First-principles data

Crystal, Space group, Case, Functional, Remark, Result, observed
hexagonal Zr6VTe2 (zirconium vanadium telluride), P-62m, -, PBEsol, -, E_f -0.50 eV per atom, -
monoclinic GeN4Pb2Zr, Cm, -, optB88-vdW, -, atomic volume 17.2 A^3/atom, -
cubic LiI (lithium iodide), Fm-3m, -, GW (G0W0 from PBE), -, computed bandgap 6.15 eV, band gap = 6.4 eV
rhombohedral InGa2Al2N5 (indium gallium aluminum nitride), R3m, -, MACE-MPA-0+D3(BJ) (machine-learned potential), -, incompressibility 172 GPa, -
monoclinic CdGe2P4Sn, Cm, -, PET-OMat-S (machine-learned potential), -, atomic volume 23.4 A^3/atom, -
monoclinic ordered In0.75Al0.25N, Pm, +1% axial strain in the [100] direction, GFN1-xTB (tight binding), -, atomic volume 16.1 A^3/atom, -
rhombohedral Hg3SSe3Zn, R3m, -, PET-OMat-S (machine-learned potential), -, atomic volume 27.9 A^3/atom, -
L12 NbCo3, Pm-3m, at 7.5 GPa, r2SCAN, -, computed bandgap 0.00 eV, -
trigonal PbZnS2 (lead zinc sulfide), P3m1, -, rVV10, -, E_f -0.63 eV per atom, -
orthorhombic ordered Sn0.5Ge0.5, Imm2, (001) in-plane biaxial strain of -0.5%, PBE+rVV10L, -, density of electronic states g(E) within roughly 0.2 eV on either side of the Fermi level 0.059 states/eV per atom, -
rhombohedral Ti2NbTa2C5 (titanium niobium tantalum carbide), R3m, -2.25% axial strain in the [0001] direction, PBEsol, -, density of electronic states g(E) within roughly 0.2 eV on either side of the Fermi level 0.321 states/eV per atom; elastic strain energy 7.922 meV per atom; uniaxial stress (tension positive) -10.56 GPa, -
rhombohedral TiVSi2 (titanium vanadium silicide), R-3m, -, PET-MAD-S 1.6 (machine-learned potential), -, E_f -0.26 eV per atom, -
Rb2MoO4, C2/m, +1.5% uniaxial strain along [100], PET-OMAD-S (machine-learned potential), -, elastic strain energy 0.478 meV per atom; uniaxial stress (tension positive) 0.501 GPa, -
rhombohedral CaSnF6 (calcium tin fluoride), R-3, -, PBE, doubtful, directionally averaged hole effective mass (harmonic mean) 6.668 m_e, -
rhombohedral Mg2Zn5O7 (magnesium zinc oxide), R3m, -, PBE, -, atomic volume 12.3 A^3/atom, -
TaSe2 (tantalum selenide), -, "two-dimensional crystal, cell parameters taken from TaS2", PBE, -, total density of states (TDOS) at E_F 0.729 states/eV per atom, -